First-principles data

DFT-PBEsol predicts that face-centered cubic silver (under +3% shear between [001] and [110]) has an intrinsic resistivity at 300 K of 2 μΩ-cm. In experiments on unstrained Ag (Fm-3m), the resistivity is 1.59 μΩ cm (bulk).
DFT-r2SCAN gives TaMo2N3 [P-62m] an intrinsic resistivity at 300 K of 28 μΩ-cm.
DFT-PBEsol gives YAuSn [P6<sub>3</sub>mc] (remark: doubtful) an intrinsic resistivity at 300 K of 44 μΩ-cm.
DFT-PBEsol gives bcc molybdenum ((001) in-plane biaxial strain of -0.8%) an intrinsic resistivity at 300 K of 5 μΩ-cm. Measurements on unstrained Mo (bcc, Im-3m) find a resistivity of 5.2 μΩ cm (273 K).
DFT-PBEsol predicts that hexagonal palladium monotelluride ((0001) in-plane biaxial strain of +0.75%) has an intrinsic resistivity at 300 K of 22 μΩ-cm. In experiments on unstrained PdTe (NiAs-type hexagonal, P63/mmc), the resistivity is 61.7 μΩ cm (single crystal, 300 K, four-probe resistivity).
DFT-r2SCAN gives ScTiN<sub>2</sub> [P4/nmm] (SL with (m, n) = (2, 2)) an intrinsic resistivity at 300 K of 61 μΩ-cm.
DFT-PBEsol gives TiTaCo6 [P-6m2] an intrinsic resistivity at 300 K of 19 μΩ-cm.
DFT-r2SCAN predicts that NaCl-type hafnium carbide has an intrinsic resistivity at 300 K of 13 μΩ-cm. As measured, HfC (Fm-3m) has a resistivity of 40 μΩ cm (ceramic).
DFT-PBEsol predicts that WMoC [I-4m2] has an intrinsic resistivity at 300 K of 22 μΩ-cm.
DFT-PBEsol predicts that sudburyite (PdSb) [P63/mmc] (+3% biaxial strain in the (0001) plane, other dimensions held) has an intrinsic resistivity at 300 K of 17 μΩ-cm.
DFT-PBEsol gives rocksalt titanium carbide (uniaxial strain ∥ [111]: -0.5%) an intrinsic resistivity at 300 K of 12 μΩ-cm. Experimentally, unstrained TiC (Fm-3m) has a resistivity of 50 μΩ cm (293 K, density 4.5 g/cm3).
DFT-PBEsol gives HfRh3 [Pm-3m] (-3.6% biaxial strain in the (001) plane) an intrinsic resistivity at 300 K of 10 μΩ-cm.